Computed values

* Hg₂TeO₄ in P2₁/c: r²SCAN+rVV10 volume per atom 16.6 Å³/atom
* ordered Sn₀.₅Si₀.₅Te in Pm: r²SCAN+rVV10 magnetization M 0.00 μ_B/atom
* wolframite-type magnesium tungstate: r²SCAN+rVV10 E_f -2.71 eV atom⁻¹ [lab value: formation enthalpy -366.3 kcal/mol (298 K)]
* Cu3MgFe2O8 in R-3m: r²SCAN+U volume per atom 10.2 Å³/atom
* Ca₂NiPd₂ in Immm: linear response in r²SCAN electron-phonon mass enhancement parameter λ at the r2SCAN level 0.11
* MgZr₂ in R-3m: r2SCAN meta-GGA volume per atom 23.5 Å³/atom
* Sc₁₂Ni₆Bi in R-3: r2SCAN meta-GGA E_f -0.42 eV atom⁻¹
* AgCdInSe₃ in Cm, temperature: 300: Boltzmann equation in the hybrid HSE06 direction-averaged lattice thermal conductivity κ_lat at room temperature from the HSE06 phonon BTE 1.94 W/m·K, lattice thermal conductivity along the least conductive direction at room temperature (BTE, HSE06) 1.79 W/m·K, ratio of maximum to minimum directional lattice thermal conductivity at room temperature from the Boltzmann transport equation with HSE06 1.17, avg. phonon linewidth/frequency (300 K, BTE, HSE06) 4.42 %, relative coherence contribution to the lattice thermal conductivity at room temperature (BTE, HSE06) 4.41 %
* Rb₂TcCl₆ (rubidium hexachlorotechnetate(IV)) in Fm-3m: r²SCAN+rVV10 magnetization M 0.00 μ_B/atom
* chalcopyrite lithium indium diselenide in I-42d: Boltzmann equation in r²SCAN+rVV10 off-diagonal share of the lattice thermal conductivity at room temperature from r2SCAN Boltzmann transport 1.00 %, κL anisotropy (max/min) at room temperature from the r²SCAN phonon BTE 1.30, lattice thermal conductivity along the least conductive direction at room temperature (BTE, r2SCAN) 6.06 W/m·K, average relative linewidth ⟨Γ/ω⟩ at room temperature from the r2SCAN phonon Boltzmann equation 1.10 %, average κL at room temperature (BTE, r2SCAN) 6.67 W/m·K [lab value: LiInSe2 (Pna21): thermal conductivity 4.9 W/(m K) (295 K)]
* Cd₂Zn₂Te₃Se in C2: r²SCAN+rVV10 κph,a (300 K, r2SCAN BTE) 4.47 W/m·K, lattice thermal conductivity along the b axis at room temperature (BTE, r2SCAN) 4.65 W/m·K, κL,c(300 K) from DFT (r2SCAN) + phonon BTE 4.74 W/m·K, Λ50 at room temperature (phonon BTE, r2SCAN) 116.7 nm, mean κ_lat at room temperature with no phonon–isotope scattering (r2SCAN phonon BTE) 4.69 W/m·K, four-phonon contribution to the total scattering rate of heat-carrying phonons at room temperature (BTE, r2SCAN) 18.4 %
* CuAu-I Ga₀.₅Al₀.₅As, temperature: 300: Boltzmann equation in r²SCAN average lattice thermal conductivity at room temperature (r2SCAN) 43.05 W/m·K, lattice thermal conductivity along the least conductive direction at room temperature (BTE, r2SCAN) 38.75 W/m·K, κL anisotropy (max/min) at room temperature from the r²SCAN phonon BTE 1.17, average relative linewidth ⟨Γ/ω⟩ at room temperature from the r2SCAN phonon Boltzmann equation 0.33 %, off-diagonal share of the lattice thermal conductivity at room temperature from r2SCAN Boltzmann transport 0.07 % [lab value: Ga0.5Al0.5As (alloy, F-43m): thermal conductivity 11 W/(m K) (alloy)]
* chalcopyrite NaPN₂: PBEsol, with the gap widened to HSE06's ion-clamped dielectric constant (Eg increased to the HSE06 value) 3.6, static permittivity εs (HSE06-corrected band gap) 9.2
* Na₃Ag₄Sb₄ in Immm: r²SCAN+rVV10 density 6.22 g/cc, energy above the convex hull of competing phases 29 meV/atom, cohesive energy 2.69 eV atom⁻¹, N(EF) 0.33 per eV per atom
* Li₄Ba₃Sn₈ in C2/m: r2SCAN meta-GGA density 5.39 g/cc, energy above the convex hull of competing phases -6 meV/atom, cohesive energy 3.16 eV atom⁻¹, N(EF) 0.14 per eV per atom
* CaSc₂Se₄ in Fd-3m: r²SCAN, without spin-orbit coupling, at 300 K electron density-of-states effective mass 1.10 m_0, hole DOS mass 6.26 m_0
* ordered Mg₀.₅Cd₀.₅Te in R3m: HSE06 hybrid DFT calculated smallest direct gap 2.22 eV, calculated Eg^SOC 1.93 eV
* AgZn₂GaSe₄ in I-42m: r²SCANh (remark: without LO-TO splitting) highest-frequency Γ mode without LO–TO splitting 254 cm^-1
* Al₂TeSe₄ in I4/m: phonons at Γ and the response to a field (r²SCAN+rVV10) static dielectric constant used in AMSET 16.3, effective phonon energy for polar optical scattering 28 meV
* YMoN2 in Pnma: r2SCAN meta-GGA (remark: without scattering by electrons; metallic, and in good metals electrons carry most of the heat; the lattice part leaves out scattering by electrons, so may be too high) κph,a (300 K, r2SCAN BTE) 21.25 W/m·K, lattice thermal conductivity along the b axis at room temperature (BTE, r2SCAN) 32.94 W/m·K, κL,c(300 K) from DFT (r2SCAN) + phonon BTE 18.65 W/m·K, mean κ_lat at room temperature with no phonon–isotope scattering (r2SCAN phonon BTE) 25.70 W/m·K, lattice contribution to the thermal conductivity at room temperature, maximized over direction (Boltzmann equation, r2SCAN functional) 32.94 W/m·K
* stannite CuZn2InS4 in I-42m: r2SCAN meta-GGA calculated electronic band gap 1.19 eV
* Fe₂CoCu in I4/mmm: r2SCAN meta-GGA volume per atom 11.5 Å³/atom
* BeP₂ (beryllium diphosphide) in C2/c: r2SCAN meta-GGA modulus of elasticity in shear 78 GPa, modulus of elasticity 183 GPa
* NdCoSi₃ in I4mm: r2SCAN meta-GGA bulk modulus 126 GPa